| Compound | Symmetry | Case | Theory | Remark | Result | expt. |
|---|---|---|---|---|---|---|
| Nb$_{2}$AlC MAX phase | - | - | r2SCAN+D3 | - | elastic stiffness coefficient c$_{33}$ 322 GPa; elastic stiffness coefficient c$_{44}$ 153 GPa; elastic stiffness coefficient c$_{66}$ 113 GPa | - |
| body-centered orthorhombic BeH$_{2}$ | - | - | AM05 | - | unit cell dimension a 4.066 Å; lattice parameter b 8.832 Å; unit-cell edge length c 7.589 Å | a = 4.16, b = 9.082, c = 7.707 Å (diffraction, on the paper's own axes) |
| alpha-CuInSe$_{2}$ | - | - | HSEsol | - | formation enthalpy -0.59 eV atom⁻¹ | formation enthalpy -200 kJ/mol |
| Heusler Ru2MnSi | Fm-3m | - | vdW-DF-cx | - | volume 12.6 A^3/atom | - |
| ErBiW$_{2}$O$_{9}$ | Pnma | on the r2SCAN structure | CAM-B3LYP | 4f levels left out | computed smallest direct gap 7.36 eV | - |
| ErPt$_{3}$ | Pm$\bar{3}$m | - | PET-OMat (a learned potential that was trained on PBE), at its own relaxed structure and not DFT's | - | formation enthalpy -1.06 eV atom⁻¹ | formation enthalpy -370 kJ/mol (give or take 0.019, by direct synthesis calorimetry) |
| CuSCN | Pbca | on the r2SCAN structure | HSE06 with spin-orbit coupling | - | computed smallest direct gap 3.75 eV | CuSCN (rhombohedral beta-CuSCN, R3m): smallest direct gap 3.84 eV (film, UV-vis absorption) |
| hübnerite (manganese tungstate) | - | - | revPBE+D3, under hydrostatic pressure | D3 may have made this false | bulk modulus B 123 GPa | bulk modulus 131 GPa (single crystal, high-pressure single-crystal diffraction of Macavei and Schulz) |
| Ni$_{2}$Mo$_{3}$O$_{8}$ | P6$_{3}$mc | - | BEEF-vdW | - | volume 11.2 A^3/atom | - |
| Bi2Mo3O12 | P21/c | on the r2SCAN structure | HSE06 with spin-orbit coupling | - | computed smallest direct gap 3.47 eV | band gap 2.88 eV |
| ZrSnS$_{3}$ | Pnma | - | DFT (LDA) | - | unit cell dimension a 9.065 Å; lattice parameter b 3.663 Å; unit-cell edge length c 13.399 Å | a = 9.188, b = 3.717, c = 13.839 Å (diffraction, on the paper's own axes) |
| Na$_{2}$In$_{2}$GeSe$_{6}$ | Cc | - | rVV10 | - | volume 29.4 A^3/atom | volume 28.33 Å³/atom (293 K, diffraction) |
| alamosite (PbSiO$_{3}$) | - | - | DFT-PBEsol | - | formation enthalpy -2.21 eV atom⁻¹ | formation enthalpy -273.83 kcal/mol (alamosite) |
| CsGdZnTe3 | Cmcm | - | revPBE+D3 | - | computed bandgap 0.97 eV | band gap 2.13 eV (single crystal, single-crystal optical absorption) |
| monoclinic BiMnO$_{3}$ | C2/c | - | vdW-DF2 | the same as without the splitting, since it is a metal in vdW-DF2 | highest phonon frequency as q → 0 including the nonanalytic term 492 cm⁻¹ | - |
| Re2O7 | P212121 | - | PET-OMATPES (a learned potential that was trained on r2SCAN), at its own relaxed structure and not DFT's | - | formation enthalpy -1.51 eV atom⁻¹ | formation enthalpy -1245 kJ/mol (298 K) |
| cubic Cs$_{2}$AgBiBr$_{6}$ | - | - | BEEF-vdW | - | volume 39.4 A^3/atom | - |
| Bi$_{3}$O$_{4}$Cl | C2/c | - | LAK | - | volume 19.9 A^3/atom | volume 18.66 Å³/atom (293 K, diffraction) |
| KTP-type TlTiO(PO$_{4}$) | - | - | PBE+D3 | D3 may have made this false | formation enthalpy -2.38 eV atom⁻¹ | - |
| IrSe$_{2}$ | Pnma | - | DFT (r2SCAN) | - | formation enthalpy -0.42 eV atom⁻¹ | - |
| NaCl-type YS | - | - | rVV10 | - | formation enthalpy -2.07 eV atom⁻¹ | - |
| Ba2CoWO6 | Fm-3m | - | DFT (LDA) | - | computed bandgap 0.00 eV | band gap 2.46 eV (powder, diffuse reflectance) |
| Ti2InC | P63/mmc | - | HSEsol | without LO-TO splitting | ω$_{max}$(Γ) 671 cm⁻¹ | - |
| B2 ScPt | Pm$\bar{3}$m | - | DFT (r2SCAN) | - | formation enthalpy -1.30 eV atom⁻¹ | formation enthalpy -209.6 kJ/mol |